Computed values

* Au3CoCa2 (C2/m): r²SCAN isotropic aggregate V_P 3.538 km s⁻¹, transverse wave speed c_T in a polycrystalline solid 1.760 km s⁻¹, Debye temperature from elastic wave velocities 216.0 K
* NbC (niobium carbide) (Fm-3m), on the lattice of HfC: MACE-MPA-0 (machine-learned potential) isotropic aggregate V_P 7.295 km s⁻¹, transverse wave speed c_T in a polycrystalline solid 4.348 km s⁻¹, Debye temperature from elastic wave velocities 616.3 K [observed: unstrained NbC (Fm-3m): Debye temperature = 790 K (calorimetric, T³ term of the low-temperature heat capacity)]
* Na3VTe4 (I-43m): PET-OMAD-S (machine-learned potential) isotropic aggregate V_P 2.314 km s⁻¹, transverse wave speed c_T in a polycrystalline solid 0.995 km s⁻¹, Debye temperature from elastic wave velocities 108.7 K
* NiScLiSi (F-43m): MACE-MPA-0 (machine-learned potential) isotropic aggregate V_P 7.123 km s⁻¹, transverse wave speed c_T in a polycrystalline solid 4.331 km s⁻¹, Debye temperature from elastic wave velocities 600.0 K
* WKCsBr6 (F-43m): GGA-PBEsol isotropic aggregate V_P 2.181 km s⁻¹, transverse wave speed c_T in a polycrystalline solid 1.195 km s⁻¹, Debye temperature from elastic wave velocities 126.0 K
* Y6Ga2N (Fm-3m): MACE-MPA-0 (machine-learned potential) isotropic aggregate V_P 4.726 km s⁻¹, transverse wave speed c_T in a polycrystalline solid 2.701 km s⁻¹, Debye temperature from elastic wave velocities 309.0 K
* MoNi7 (Fm-3m): EAM (force field) isotropic aggregate V_P 5.306 km s⁻¹, transverse wave speed c_T in a polycrystalline solid 2.751 km s⁻¹, Debye temperature from elastic wave velocities 407.4 K
* NaH (Fm-3m): PET-OMat-S (machine-learned potential) isotropic aggregate V_P 5.961 km s⁻¹, transverse wave speed c_T in a polycrystalline solid 3.521 km s⁻¹, Debye temperature from elastic wave velocities 480.8 K
* Cu3Au-type Pt3Mn: SevenNet-l3i5 (machine-learned potential) isotropic aggregate V_P 4.343 km s⁻¹, transverse wave speed c_T in a polycrystalline solid 2.190 km s⁻¹, Debye temperature from elastic wave velocities 294.9 K
* L12 Pd3Sn (Pm-3m): PET-OMAD-S (machine-learned potential) isotropic aggregate V_P 4.678 km s⁻¹, transverse wave speed c_T in a polycrystalline solid 2.340 km s⁻¹, Debye temperature from elastic wave velocities 312.3 K
* GaPdW4S8 (F-43m): GFN1-xTB (tight binding) isotropic aggregate V_P 4.246 km s⁻¹, transverse wave speed c_T in a polycrystalline solid 1.335 km s⁻¹, Debye temperature from elastic wave velocities 169.4 K
* MnIrZn4 (Immm): GGA-PBEsol (remark: not the ground state) isotropic aggregate V_P 4.846 km s⁻¹, transverse wave speed c_T in a polycrystalline solid 2.634 km s⁻¹, Debye temperature from elastic wave velocities 368.4 K
* Zn2In2GaGe (P-1), P-1 order with 67% unlike pairs: GGA-PBEsol isotropic aggregate V_P 3.398 km s⁻¹, transverse wave speed c_T in a polycrystalline solid 1.547 km s⁻¹, Debye temperature from elastic wave velocities 193.0 K
* CrNiAl2 (P4/mmm): GGA-PBEsol isotropic aggregate V_P 6.837 km s⁻¹, transverse wave speed c_T in a polycrystalline solid 3.808 km s⁻¹, Debye temperature from elastic wave velocities 544.2 K
* Co2Pd3RuSi3 (Amm2): GGA-PBEsol isotropic aggregate V_P 5.764 km s⁻¹, transverse wave speed c_T in a polycrystalline solid 2.706 km s⁻¹, Debye temperature from elastic wave velocities 388.2 K
* spinel cadmium aluminate, at 4 GPa: CHGNet 0.3.0 (machine-learned potential) isotropic aggregate V_P 7.141 km s⁻¹, transverse wave speed c_T in a polycrystalline solid 3.023 km s⁻¹, Debye temperature from elastic wave velocities 463.2 K
* ZrPdCuIn (F-43m): PET-OMat-S (machine-learned potential) isotropic aggregate V_P 4.450 km s⁻¹, transverse wave speed c_T in a polycrystalline solid 2.056 km s⁻¹, Debye temperature from elastic wave velocities 265.9 K
* Cu3Fe (I4/mmm), on the lattice of FeIr3: GGA-PBEsol isotropic aggregate V_P 3.855 km s⁻¹, transverse wave speed c_T in a polycrystalline solid 2.088 km s⁻¹, Debye temperature from elastic wave velocities 292.1 K
* NpCs2Br6 (Fm-3m): MACE-MPA-0 (machine-learned potential) (remark: not the ground state) isotropic aggregate V_P 2.067 km s⁻¹, transverse wave speed c_T in a polycrystalline solid 1.198 km s⁻¹, Debye temperature from elastic wave velocities 114.4 K
* Co11Si5 (Pm-3m): MACE-MPA-0 (machine-learned potential) isotropic aggregate V_P 6.534 km s⁻¹, transverse wave speed c_T in a polycrystalline solid 2.824 km s⁻¹, Debye temperature from elastic wave velocities 431.4 K
* GaYH6 (Fm-3m): SevenNet-0 (machine-learned potential) isotropic aggregate V_P 4.523 km s⁻¹, transverse wave speed c_T in a polycrystalline solid 2.599 km s⁻¹, Debye temperature from elastic wave velocities 358.2 K
* MgPo (magnesium polonide) (F-43m): PET-MAD-S 1.6 (machine-learned potential) isotropic aggregate V_P 2.951 km s⁻¹, transverse wave speed c_T in a polycrystalline solid 1.465 km s⁻¹, Debye temperature from elastic wave velocities 147.4 K
* GaRuMnNb (F-43m): MACE-MPA-0 (machine-learned potential) isotropic aggregate V_P 6.246 km s⁻¹, transverse wave speed c_T in a polycrystalline solid 3.410 km s⁻¹, Debye temperature from elastic wave velocities 464.2 K
* Zn7Ni (Fm-3m): SevenNet-0 (machine-learned potential) isotropic aggregate V_P 3.811 km s⁻¹, transverse wave speed c_T in a polycrystalline solid 1.097 km s⁻¹, Debye temperature from elastic wave velocities 154.9 K
* BiCs2F6 (Fm-3m): r²SCAN isotropic aggregate V_P 2.063 km s⁻¹, transverse wave speed c_T in a polycrystalline solid 0.995 km s⁻¹, Debye temperature from elastic wave velocities 118.4 K
* Hg3MgTe4 (P-43m): BEEF-vdW isotropic aggregate V_P 2.677 km s⁻¹, transverse wave speed c_T in a polycrystalline solid 1.334 km s⁻¹, Debye temperature from elastic wave velocities 133.2 K
* MgRh2S4 (Fd-3m): PET-OMat-S (machine-learned potential) isotropic aggregate V_P 5.677 km s⁻¹, transverse wave speed c_T in a polycrystalline solid 2.820 km s⁻¹, Debye temperature from elastic wave velocities 354.7 K
* TaNb2 (Fd-3m): PET-OMat-S (machine-learned potential) isotropic aggregate V_P 4.585 km s⁻¹, transverse wave speed c_T in a polycrystalline solid 1.823 km s⁻¹, Debye temperature from elastic wave velocities 230.9 K
* GaFeCr2 (F-43m): PET-OMat-S (machine-learned potential) isotropic aggregate V_P 5.396 km s⁻¹, transverse wave speed c_T in a polycrystalline solid 2.949 km s⁻¹, Debye temperature from elastic wave velocities 426.9 K
* Zn3MgPo4 (P-43m): GGA-PBEsol isotropic aggregate V_P 2.928 km s⁻¹, transverse wave speed c_T in a polycrystalline solid 1.458 km s⁻¹, Debye temperature from elastic wave velocities 152.8 K
* Mo5Mn (Cmmm): r²SCAN (remark: not the ground state) isotropic aggregate V_P 6.065 km s⁻¹, transverse wave speed c_T in a polycrystalline solid 3.157 km s⁻¹, Debye temperature from elastic wave velocities 423.6 K
* GaSc3O (Pm-3m): MACE-MPA-0 (machine-learned potential) isotropic aggregate V_P 6.606 km s⁻¹, transverse wave speed c_T in a polycrystalline solid 3.830 km s⁻¹, Debye temperature from elastic wave velocities 494.6 K